- Sn₃Se₄S₂ (P1̄, triclinic): r2SCAN+D3(BJ) orientationally averaged effective hole mass (harmonic average) 0.895 m0
- ordered ZnTe₀.₂₅Se₀.₇₅ (P4̄3m, cubic): DFT (PBE) density 5.189 g/cm³, average distance from each atom to its closest neighbor 2.520 Å, cell parameter a 5.851 Å, average nearest-neighbor distance around Te (CN = 4) 2.621 Å, average nearest-neighbor distance around Se (CN = 4) 2.506 Å
- MgZnO2 (P3m1), (11-20) surface, 9.9 Å film: DFT (LDA) electron affinity χ 4.2 eV
- AlTaO₄(110) surface (I4₁md, tetragonal), film 4.6 angstroms in thickness: HSE06@PBE electron affinity χ 3.6 eV
- Ag2S (P43212): PET-MAD-S 1.6 (machine-learned potential) volume 20 Å³ per atom; vs measured: Ag2S (P21/c): volume 18.95 Å³/atom (diffraction)
- Hf₃ZrTi₂N₆ (P1̄, triclinic), neutral Ti vacancy (V_Ti), 24-atom host supercell, chemical potentials taken from the elemental phases: DFT (PBEsol) ΔEf 3.2 eV
- gamma-CuBr: GFN1-xTB (tight binding) B0 51 GPa; vs measured: bulk modulus 38.7 GPa
- WSiC₂(112̄0) surface (R3m, rhombohedral), film 9.3 angstroms in thickness: DFT (PBE) WF 4.6 eV
- TiSiC₂ (P6₃mc, hexagonal), Zr atom occupying a Ti lattice site (Zr_Ti), 1 out of 8: PBE0 computed largest eigenvalue gap in the neighborhood of the Fermi level 2.601 eV, computed E_gap (HOMO-LUMO) 2.601 eV
- PdNiGeSi (Pmm2, orthorhombic): DFT (PBEsol) E_f -0.4 eV/atom
- TlInS₂-II: DFT (PBEsol) cell parameter a 3.842 Å, lattice parameter c 21.96 Å; vs measured: a = 3.819, c = 22.227 Å (diffraction)
- ScPb₂NbO₆ (Amm2, orthorhombic), N atom occupying an O lattice site (N_O) (next to 2 Sc), 16.7% N doping: SCAN computed largest eigenvalue gap in the neighborhood of the Fermi level 1.708 eV, computed E_gap (HOMO-LUMO) 0.000 eV; vs measured: undoped ScPb2NbO6 (alloy, Pm-3m): band gap 3.2 eV (optical absorption edge)